tetragonal FeCe2O4 (space group I4/mmm, No. 139) by PBEsol → density of states within about 0.2 eV of the Fermi level 1.414 states/eV per atom, spin polarisation near the Fermi level 36.78 %, largest spin moment on one atom 2.257 μB
tetragonal AlCu3Mn2 (space group P4mm, No. 99) by mBEEF → density of states within about 0.2 eV of the Fermi level 0.427 states/eV per atom, spin polarisation near the Fermi level -23.55 %, largest spin moment on one atom 3.866 μB [lab value: AlCu3Mn2 (cubic, Fd-3m): ordered moment = 4.5 μB (for Mn, 4.2 K)]
ScCr2Ge2 (space group I4/mmm), -1.5% biaxial strain in the (001) plane, other dimensions held by r2SCAN → density of states within about 0.2 eV of the Fermi level 0.395 states/eV per atom, largest spin moment on one atom 3.013 μB, energy relative to the unstrained cell 5.141 meV/atom, mean in-plane stress, positive in tension -3.357 GPa
cubic SnAuNi2 (space group F-43m, No. 216), constrained to the Ni2CuSn lattice by PBEsol → density of states within about 0.2 eV of the Fermi level 0.490 states/eV per atom, mean Fermi velocity 7.010 10⁵ m/s, largest spin moment on one atom 0.000 μB
tetragonal NbTiAs (space group P4/nmm, No. 129), constrained to the TiNbSb lattice by r2SCAN → density of states within about 0.2 eV of the Fermi level 0.659 states/eV per atom
orthorhombic PtLi2Sr (space group Cmcm, No. 63) by PBEsol → density of states within about 0.2 eV of the Fermi level 0.304 states/eV per atom, shear modulus (Hill average) 16.39 GPa, Young's modulus (Hill average) 42.35 GPa, Poisson's ratio (Hill average) 0.292, longitudinal speed of sound in a polycrystal 3.156 km/s, transverse speed of sound in a polycrystal 1.711 km/s
Sn4FeAl2O (space group P-3m1) by PBEsol → density of states within about 0.2 eV of the Fermi level 0.616 states/eV per atom, spin polarisation near the Fermi level -17.78 %, largest spin moment on one atom 1.931 μB
PtReS4 (space group C2/m) by r2SCAN+rVV10 → density of states within about 0.2 eV of the Fermi level 0.474 states/eV per atom
tetragonal trimanganese dinitride (Mn3N2) (space group I4/mmm, No. 139) by r2SCAN → density of states within about 0.2 eV of the Fermi level 0.615 states/eV per atom, spin polarisation near the Fermi level 5.37 %, largest spin moment on one atom 3.013 μB [lab value: ordered moment = 3.4 μB (for Mn, 11 K, neutron powder diffraction)]
CaAuAs (space group P-6m2), +1.2% uniaxial strain along [1-100] by PBEsol+D3(BJ) → density of states within about 0.2 eV of the Fermi level 0.314 states/eV per atom, mean Fermi velocity 4.708 10⁵ m/s, energy relative to the unstrained cell 1.076 meV/atom, uniaxial stress, positive in tension 1.318 GPa
orthorhombic Zn4Pd3CuBa2 (space group C222, No. 21), +1% axial strain in the [100] direction by SG4 → density of states within about 0.2 eV of the Fermi level 0.457 states/eV per atom
rhombohedral technetium(VI) fluoride (TcF6) (space group R-3, No. 148), 4 GPa by r2SCAN+D3(BJ) → density of states within about 0.2 eV of the Fermi level 1.545 states/eV per atom
orthorhombic PtLa4Se3 (space group Cmmm, No. 65), -1% axial strain in the [010] direction by PBEsol → density of states within about 0.2 eV of the Fermi level 0.675 states/eV per atom, energy relative to the unstrained cell 1.069 meV/atom, uniaxial stress, positive in tension -1.211 GPa
orthorhombic GaSr4Si3 (space group Pmm2, No. 25), -1% axial strain in the [001] direction by MS-B86bl → density of states within about 0.2 eV of the Fermi level 0.275 states/eV per atom
tetragonal AlCu3Pt4 (space group I4/mmm, No. 139), biaxially strained by -1% in the (001) plane by AM05 → density of states within about 0.2 eV of the Fermi level 0.407 states/eV per atom
monoclinic Nb2PtTe6 (space group C2/m, No. 12) by MS1 (remark: doubtful: the k-mesh, or the interpolation on it, may be too coarse) → density of states within about 0.2 eV of the Fermi level 0.505 states/eV per atom
trigonal Hf3SeTe5 (space group P3m1, No. 156) by r2SCAN+D3(BJ) → density of states within about 0.2 eV of the Fermi level 0.168 states/eV per atom
V2Co3Pd (space group C2) by SOGGA11 → density of states within about 0.2 eV of the Fermi level 1.518 states/eV per atom, spin polarisation near the Fermi level -34.71 %, largest spin moment on one atom 0.978 μB
tetragonal PtEuGe3 (space group I4mm, No. 107), constrained to the EuCoGe3 lattice by rSCAN (remark: doubtful: the average over energy may be far from the value at the Fermi level itself, and can even change the other way) → density of states within about 0.2 eV of the Fermi level 0.476 states/eV per atom, spin polarisation near the Fermi level 41.89 %
tetragonal Pt2PdFe2Mn (space group P4mm, No. 99) by r2SCAN-L (remark: not the ground state) → density of states within about 0.2 eV of the Fermi level 0.630 states/eV per atom, spin polarisation near the Fermi level -51.58 %, largest spin moment on one atom 3.895 μB
Ta4Pd (space group I4/m), at 10 GPa by r2SCAN → density of states within about 0.2 eV of the Fermi level 0.818 states/eV per atom
monoclinic Al2InNSb2 (space group Cm, No. 8) by r2SCAN → density of states within about 0.2 eV of the Fermi level 0.224 states/eV per atom
A15 trichromium silicide, (001)-plane biaxial strain: +3%, cell clamped out of plane by r2SCAN → density of states within about 0.2 eV of the Fermi level 0.701 states/eV per atom, mean in-plane stress, positive in tension 17.05 GPa
hexagonal Cu2Nb (space group P6/mmm, No. 191) by OFR2 → density of states within about 0.2 eV of the Fermi level 0.293 states/eV per atom, mean Fermi velocity 5.569 10⁵ m/s
orthorhombic ordered Ge0.5Si3.5C (space group Imm2, No. 44), 3 GPa by LDA → density of states within about 0.2 eV of the Fermi level 0.228 states/eV per atom
hexagonal HfKCl3 (space group P6_3/mmc, No. 194) by r2SCAN (remark: doubtful) → density of states within about 0.2 eV of the Fermi level 0.343 states/eV per atom
hexagonal SnY2N (space group P6_3/mmc, No. 194) by r2SCAN → density of states within about 0.2 eV of the Fermi level 0.294 states/eV per atom
cubic SnInCu (space group F-43m, No. 216) by r2SCAN → density of states within about 0.2 eV of the Fermi level 0.340 states/eV per atom, mean Fermi velocity 11.90 10⁵ m/s
cubic AlCr (space group Pm-3m, No. 221) by PBEsol+SOC (remark: not the ground state) → density of states within about 0.2 eV of the Fermi level 0.492 states/eV per atom, largest spin moment on one atom 2.549 μB, largest orbital moment on one atom, in size 0.003 μB
monoclinic NiIr2CoY2 (space group C2/m, No. 12) by r2SCAN → density of states within about 0.2 eV of the Fermi level 0.864 states/eV per atom
tetragonal Bi2Sc2Rb2Se (space group I4/mmm, No. 139) by PBEsol+SOC → density of states within about 0.2 eV of the Fermi level 0.226 states/eV per atom
trigonal PtNbSe2Te2 (space group P-3m1, No. 164) by vdW-DF-cx → density of states within about 0.2 eV of the Fermi level 0.432 states/eV per atom